Calculated properties

KBrF [I4/mmm] by DFT (r2SCAN) -> computed E_g 2.25 eV
Pb₂SSe [C2/m], -2% equibiaxial strain in (001) by DFT-LDA (remark: doubtful: the result may owe much to the strain of another method's geometry) -> computed E_g 0.00 eV [experiment: unstrained PbS0.5Se0.5 (alloy, Fm-3m): band gap 0.33 eV (300 K)]